Compound; Symmetry; Case; Method; Remark; Highest optical phonon frequency at Γ [1/cm]; experiment
rhombohedral BaSrBiAsO6; R3, No. 146; -; r2SCAN; without LO-TO splitting; 689; -
monoclinic RbNaO6; C2/m, No. 12; -; r2SCAN; without LO-TO splitting; 1359; -
Ca3Sn2PbTe6; C2/m; +1% biaxial strain in the (001) plane; HSE06; without LO-TO splitting; 162; -
TiPtTe4; P-3m1; -; rVV10; without LO-TO splitting; 241; -
2H delafossite CuAlO2; -; -1.2% (11-20) biaxial strain; PBEsol; without LO-TO splitting; 853; unstrained CuAlO2 (delafossite 3R, R-3m): highest zone-centre phonon 773 cm⁻¹ (powder, 300 K, Raman spectroscopy)
orthorhombic MgB2C2; Pnnm, No. 58; 20 GPa; PBEsol; without LO-TO splitting; 1226; -
In2Al2N3P; Pmm2; -; HSE06; without LO-TO splitting; 644; -
rhombohedral YAsO3; R3m, No. 160; -; r2SCAN; without LO-TO splitting; 747; -
rhombohedral RbYS2; R-3m, No. 166; using the CsYS2 cell parameters; r2SCAN; without LO-TO splitting; 260; -
ScRuRhGa; F-43m; -; PET-OMat-S (machine-learned potential); without LO-TO splitting; 235; -
tetragonal Mo2RuNi; I4/mmm, No. 139; -; PBEsol; without LO-TO splitting; 244; -
L21 MnPd2In; -; -; PET-OMat-S (machine-learned potential); without LO-TO splitting; 173; -